We ran HSEsol on Cu2GaInTe4 (I-42m) and found that its calculated VBM–CBM gap is 0.83 eV. Experiment gives Cu2GaInTe4 (alloy, I-42d) a band gap of 1.27 eV (film, optical absorption).
When SrTi2O5 (Pbam) is calculated with DFT (r2SCAN), the formation energy is -3.40 eV/atom.
When the (10-11) surface of Sr3Ga2SnGe3O14 (P321) is calculated with DFT (r2SCAN), the surface energy per unit area is 1.18 J m-2.
We ran DFT (r2SCAN) on GaPr2Pt6 (P6_3/mmc) (remark: 4f moments left out) and found that its magnetization M is 0.00 μB/atom.
We ran DFT (r2SCAN) on InBN2 (I-42d) and found that its volumetric mass density is 6.63 g/cm3 and its cohesion energy is 4.91 eV/atom.
We ran band alignment (HSE06, as a correction to r²SCAN+rVV10) on BiLa2O7Ta(110) surface (Cmcm) (against: InP) (remark: about 0.9 eV less on a face of like energy; a learned potential puts a cut that couldn't be used 0.23 J/m² lower; the crystal distorts in a learned potential) and found that its conduction-band discontinuity with respect to InP (HSE06 hybrid functional, lowest-energy surface) is 3.48 eV.
When antifluorite Mg2Si (start: r²SCAN) is calculated with G0W0 from r²SCAN, the minimum direct band gap E_g (G0W0 on r2SCAN) is 2.67 eV and the offset of the smallest direct gap above the band gap in G0W0 starting from r2SCAN is 1.90 eV. Measurements on it find a smallest direct gap of 2.17 eV (roughly, at 77 K, by reflectivity).
When ZnBe3Te4 (P3m1) is calculated with DD-RSH-CAM with spin-orbit coupling, the calculated excess of the smallest direct bandgap over the fundamental bandgap at the DD-RSH-CAM level is 0.42 eV.
We ran DFT (r2SCAN) on Nb2Ni3Si (R-3m) and found that its highest magnetic moment on any atom is 0.54 Bohr magnetons, its magnetization is 0.42 T, its abs((N_↑ − N_↓)/(N_↑ + N_↓)) at E_F is 7 % and its E(lowest non-FM order) − E(FM) is 24 meV per magnetic atom.
We ran DFT (r2SCAN) on LiNbO3-type O3SnZn(0001) surface (R3c) (remark: may be polar) and found that its surface energy per unit area is 1.56 J m-2.
When Y7HfW7SiO32 (P1) is calculated with r²SCAN+U, the modulus of rigidity (G) is 67 GPa and the modulus of elasticity in tension is 175 GPa.
We ran DFT (r2SCAN) on N5YZr3(201) surface (Cm) and found that its surface energy per unit area is 1.21 J m-2.